Volume: theory against experiment

Gd3Fe5O12 garnet: calculated: r2SCAN+U 12.15 Å³/atom; r2SCAN meta-GGA 12.24 Å³/atom; PET-OMat-S (machine-learned potential) 12.58 Å³/atom | lab: 12.03 Å³/atom (diffraction); 12.12 Å³/atom (diffraction)
NiTi (P21/m): calculated: DFT (PBEsol) 13.25 Å³/atom; rev-vdW-DF2 13.59 Å³/atom; RPBE 14.31 Å³/atom; DFT (PBE) 13.84 Å³/atom; DFT-LDA 12.83 Å³/atom; MS-PBEl 13.59 Å³/atom; r2SCAN meta-GGA 13.52 Å³/atom; HSE06 hybrid DFT 13.43 Å³/atom | lab: 13.64 Å³/atom (diffraction); 13.73 Å³/atom (diffraction); 13.69 Å³/atom (diffraction)
Li2MnO2 (P-3m1): calculated: HSE06 hybrid DFT 9.1 Å³/atom; DFT (PBEsol) 9.103 Å³/atom; r2SCAN meta-GGA 9.08 Å³/atom; CHGNet 0.3.0 (machine-learned potential) 9.61 Å³/atom; DFT (PBE) 9.34 Å³/atom; rigid-ion Morse (force field) 9.326 Å³/atom; DFT-LDA 8.905 Å³/atom; MACE-MPA-0 (machine-learned potential) 9.68 Å³/atom | lab: 9.38 Å³/atom (diffraction)
γ-CoV2O6: calculated: PBE+U 11.55 Å³/atom; r2SCAN+U 11.06 Å³/atom; HSE06 hybrid DFT 11.24 Å³/atom | lab: 11.04 Å³/atom (diffraction)
K2Sn2O3 (R-3m): calculated: HSE06+D3 20.19 Å³/atom; DFT (PBEsol) 21.27 Å³/atom; DFT-LDA 19.89 Å³/atom | lab: 21.28 Å³/atom (diffraction)
YbGa2 (P63/mmc): calculated: r2SCAN meta-GGA 20.09 Å³/atom; DFT (PBE) 20.72 Å³/atom | lab: 20.60 Å³/atom (293 K, diffraction)
NH4SbCl6 (C2/c): calculated: r2SCAN+rVV10 18.1 Å³/atom; r2SCAN+D4 18.51 Å³/atom | lab: 18.47 Å³/atom (diffraction)
KCdAu3(CN)6 (P312): calculated: r2SCAN meta-GGA 19.67 Å³/atom; r2SCANh 19.86 Å³/atom | lab: 19.70 Å³/atom (295 K, diffraction); 19.53 Å³/atom (205 K, diffraction)
lautite (CuAsS): calculated: r2SCAN meta-GGA 19.27 Å³/atom; WC 19.3 Å³/atom; SG4 18.81 Å³/atom; HSE06 hybrid DFT 19.64 Å³/atom; DFT (PBEsol) 18.89 Å³/atom; DFT (PBE) 19.96 Å³/atom; DFT-LDA 18.41 Å³/atom; revPBE+D3(BJ) 18.68 Å³/atom | lab: 19.35 Å³/atom (298 K, diffraction)
C10H14CoN4O8 (P-1): calculated: r2SCAN+rVV10 8.95 Å³/atom | lab: 9.49 Å³/atom (100 K, diffraction); 9.38 Å³/atom (100 K, diffraction)
clinoenstatite-type MgGeO3: calculated: DFT (PBE) 11.28 Å³/atom; DFT-LDA 10.69 Å³/atom; r2SCAN meta-GGA 10.87 Å³/atom; HSE06 hybrid DFT 10.93 Å³/atom; PET-MAD-S 1.6 (machine-learned potential) 10.86 Å³/atom; DFT (PBEsol) 10.93 Å³/atom; SevenNet-l3i5+D3(BJ) (machine-learned potential) 11.01 Å³/atom; PBEsol+D3(BJ) 10.86 Å³/atom | lab: 10.88 Å³/atom (293 K, diffraction)
CuMoO4 (P-1): calculated: r2SCAN+U 12.04 Å³/atom; r2SCAN meta-GGA 12.03 Å³/atom | lab: 11.13 Å³/atom (diffraction)
C4H10ONBr (P21/c): calculated: r2SCAN+rVV10 8.95 Å³/atom | lab: 9.24 Å³/atom (173 K, diffraction)
C10H6N2O4Se2 (P21/c): calculated: r2SCAN+rVV10 11.55 Å³/atom | lab: 12.38 Å³/atom (293 K, diffraction)
Ba2SnO4 (I4/mmm): calculated: WC 16.54 Å³/atom; MACE-MPA-0 (machine-learned potential) 17.02 Å³/atom; DFT (PBEsol) 16.49 Å³/atom; vdW-DF 17.89 Å³/atom; rigid-ion Morse (force field) 16.36 Å³/atom; PET-MAD-S 1.6 (machine-learned potential) 16.44 Å³/atom; CHGNet 0.3.0 (machine-learned potential) 17.09 Å³/atom; DFT (PBE) 17.13 Å³/atom | lab: 16.17 Å³/atom (diffraction)
C6H5CuN4O2S (P21/c): calculated: r2SCAN+rVV10 10.72 Å³/atom | lab: 11.62 Å³/atom (296 K, diffraction)